First-principles data

Compound; Symmetry; Case; Theory; Remark; Result; measured
monoclinic Fe₅Co₃Pt₈; Pm; Ru substituting for Fe (site 3 of 5), 1 of 10 replaced; r²SCAN; -; "lattice constant a 5.426 Å; b-axis length 3.749 Å; length of lattice vector c 11.17 Å; average bond length at the dopant site (12 nearest neighbors) 2.707 Å; relative change in volume per atom 0.489 %"; -
orthorhombic PdF₄; Fdd2; -; GGA-PBEsol; -; "lattice constant a 9.211 Å; b-axis length 9.313 Å; length of lattice vector c 5.949 Å; theoretical density 4.749 g/cm^3; average nearest-neighbor distance ⟨dNN⟩ 1.886 Å; minimum distance between any two atoms 1.844 Å"; a = 9.37 Å (296 K, X-ray powder diffraction, on the paper's own axes)
V4MoRh5; P4/mmm; Nb substituting for V (site 2 of 2), 25% Nb; r²SCAN; -; "lattice constant a 2.746 Å; length of lattice vector c 18.63 Å; average bond length at the dopant site (12 nearest neighbors) 2.796 Å; relative change in volume per atom 3.207 %"; -
monoclinic CsKZnSn; P2₁/m; Sr substituting for Cs, 1 of 8 replaced; GGA-PBEsol; -; "lattice constant a 6.477 Å; b-axis length 6.206 Å; length of lattice vector c 7.584 Å; average bond length at the dopant site (14 nearest neighbors) 3.904 Å; relative change in volume per atom -2.858 %"; -
tetragonal LiTlSe₂; I4̄2d; Ga substituting for Tl, 1 of 8 replaced; r²SCAN; -; "lattice constant a 6.001 Å; length of lattice vector c 11.90 Å; average bond length at the dopant site (4 nearest neighbors) 2.423 Å; relative change in volume per atom -1.881 %"; -
AlB2-type VB₂; P6/mmm; Ni substituting for vanadium, 1 of 8 replaced; r²SCAN; -; "lattice constant a 2.985 Å; length of lattice vector c 3.031 Å; average bond length at the dopant site (12 nearest neighbors) 2.335 Å; relative change in volume per atom 0.786 %"; -
rhombohedral ScNi₉In₂; R3̄m; Lu substituting for Sc, 1 of 4 replaced; r²SCAN; -; "lattice constant a 4.805 Å; length of lattice vector c 23.46 Å; average bond length at the dopant site (20 nearest neighbors) 3.025 Å; relative change in volume per atom 0.381 %"; -
rhombohedral Pt₂Cu₂Al; R3̄m; -; r²SCAN; -; "lattice constant a 2.728 Å; length of lattice vector c 32.10 Å"; -
rhombohedral InAl₄As₂Sb₃; R3m; S substituting for As (site 1 of 2), dopant: S, 12.5%; r²SCAN; -; "lattice constant a 4.294 Å; length of lattice vector c 52.26 Å; average bond length at the dopant site (4 nearest neighbors) 2.548 Å; relative change in volume per atom 0.080 %"; -
Pb2Sn2Se3Te; Pmmm; -; r²SCAN; -; "lattice constant a 4.364 Å; b-axis length 6.231 Å; length of lattice vector c 8.721 Å"; -
tetragonal In₂GaAsSb₂; I4̄m2; Zn substituting for In, 1 of 10 replaced; r²SCAN; -; "lattice constant a 4.387 Å; length of lattice vector c 18.83 Å; average bond length at the dopant site (4 nearest neighbors) 2.566 Å; relative change in volume per atom -2.176 %"; -
trigonal Y₃AsTe₂; P3̄m1; Sc substituting for Y (next to 3 As and 3 Te), 1 of 12 replaced; r²SCAN; -; "lattice constant a 4.232 Å; length of lattice vector c 10.62 Å; average bond length at the dopant site (6 nearest neighbors) 2.943 Å; relative change in volume per atom -1.103 %"; -
clinopyroxene MgGeO3; C2/c; Pt substituting for Mg (site 1 of 2), 1 in 8; HSE; -; "lattice constant a 9.648 Å; b-axis length 8.902 Å; length of lattice vector c 5.237 Å; average bond length at the dopant site (6 nearest neighbors) 2.236 Å; relative change in volume per atom 1.595 %"; -
cubic Sc₄C₃; I4̄3d; Rh substituting for Sc, 1 of 16 replaced; HSE; -; "lattice constant a 7.138 Å; average bond length at the dopant site (3 nearest neighbors) 2.273 Å; relative change in volume per atom -2.780 %"; -
tetragonal MgCu₂I₄; I4̄2m; -; HSE; -; "lattice constant a 6.181 Å; length of lattice vector c 12.34 Å; theoretical density 4.642 g/cm^3; average nearest-neighbor distance ⟨dNN⟩ 2.664 Å; average distance between Cu and its 4 nearest neighbours 2.650 Å"; -
rhombohedral In₁₂Ga₂SnP₁₃; R3; -; r²SCAN; -; "lattice constant a 10.99 Å; length of lattice vector c 20.51 Å"; -
orthorhombic Hf₂Zr₂Al₃; Cmmm; -; r²SCAN; -; "lattice constant a 5.383 Å; b-axis length 9.324 Å; length of lattice vector c 5.421 Å"; -
cubic ZrRhNiIn; F4̄3m; Ga substituting for In, 1 of 8 replaced; r²SCAN; -; "lattice constant a 6.369 Å; average bond length at the dopant site (8 nearest neighbors) 2.670 Å; relative change in volume per atom -1.054 %"; -
tetragonal ZrTi₂Pt₉; P4/mmm; -; r²SCAN; -; "lattice constant a 3.959 Å; length of lattice vector c 11.85 Å"; -
triclinic LuWO₄Cl; P1̄; -; GGA-PBEsol; -; "lattice constant a 6.027 Å; b-axis length 6.699 Å; length of lattice vector c 6.731 Å"; a = 5.929, c = 6.844 Å (single crystal, single-crystal X-ray diffraction, on the paper's own axes)
monoclinic SbAs₂Se₆; C2/c; -; GGA-PBEsol; -; "lattice constant a 13.74 Å; b-axis length 10.42 Å; length of lattice vector c 6.861 Å; theoretical density 5.717 g/cm^3; average nearest-neighbor distance ⟨dNN⟩ 2.554 Å; conventional unit-cell parameter β 118.2 °"; -
tetragonal RuCoCu₂; P4/mmm; Mn substituting for Co, 1 of 9 replaced; GGA-PBEsol; -; "lattice constant a 2.499 Å; length of lattice vector c 7.594 Å; average bond length at the dopant site (12 nearest neighbors) 2.540 Å; relative change in volume per atom 0.454 %"; -
Na3NbSe4; I-43m; -; HSE; -; "lattice constant a 7.481 Å; theoretical density 3.790 g/cm^3; average nearest-neighbor distance ⟨dNN⟩ 2.652 Å; minimum distance between any two atoms 2.405 Å"; -
O3-LiTiS₂; -; -; r²SCAN; -; "lattice constant a 3.464 Å; length of lattice vector c 18.39 Å"; a = 3.53, c = 18.075 Å (3-layer polytype, powder)
HgTl2SnI4; C2/m; -; r²SCAN; -; "lattice constant a 14.56 Å; b-axis length 4.711 Å; length of lattice vector c 10.05 Å"; -
orthorhombic Ga₂AlN₃; C222₁; -; r²SCAN; -; "lattice constant a 4.452 Å; b-axis length 13.36 Å; length of lattice vector c 4.457 Å"; -
HfTa2Nb2C5; R-3m; Ti substituting for Ta, 1 in 8; r²SCAN; -; "lattice constant a 3.182 Å; length of lattice vector c 38.92 Å; average bond length at the dopant site (6 nearest neighbors) 2.221 Å; relative change in volume per atom -0.387 %"; -
trigonal NaLi₂LaP₂; P3̄m1; Pd substituting for Li, 1 of 18 replaced; r²SCAN; -; "lattice constant a 4.316 Å; length of lattice vector c 7.136 Å; relative change in volume per atom -0.061 %"; -
CoPt4Ni3Si8; Pm; -; r²SCAN; -; "lattice constant a 5.328 Å; b-axis length 3.465 Å; length of lattice vector c 11.63 Å"; -
tetragonal Ag₂CuSn; P4/mmm; -; r²SCAN; -; "lattice constant a 4.032 Å; length of lattice vector c 4.268 Å"; -
Mn₂CoO₆; -; isolated sheet; GGA-PBEsol; not the ground state; "lattice constant a 2.825 Å; b-axis length 14.59 Å; thickness d from the bottommost to the topmost atom 1.933 Å"; -
MgCd3S3Se; Pm; I substituting for S (site 3 of 3), 1 in 12; r²SCAN; -; "lattice constant a 6.859 Å; b-axis length 4.214 Å; length of lattice vector c 7.329 Å; average bond length at the dopant site (4 nearest neighbors) 3.001 Å; relative change in volume per atom 3.802 %"; -